First-principles data

Q: What does optB86b-vdW give for C54 titanium disilicide (Fddd)?
A: The calculated band gap is 0.00 eV.
As measured, it has a band gap of 0 eV (a metal, no gap).

Q: What does PET-OMat-S (machine-learned potential) give for La4Se3S3 (P-1) (2 + 2 superlattice)?
A: The average volume per atom is 29.0 Å³/atom.

Q: What does DFT (PBEsol) give for Mg2PbSnSe2Te2 (P3m1) ((1,1) superlattice)?
A: The E_f is -0.62 eV/atom.

Task: estimate the MACE-MPA-0 (machine-learned potential) result for BaLa2Fe (R3m).
Answer: highest phonon frequency at q = 0 for the cell used in the calculation 103.7 1/cm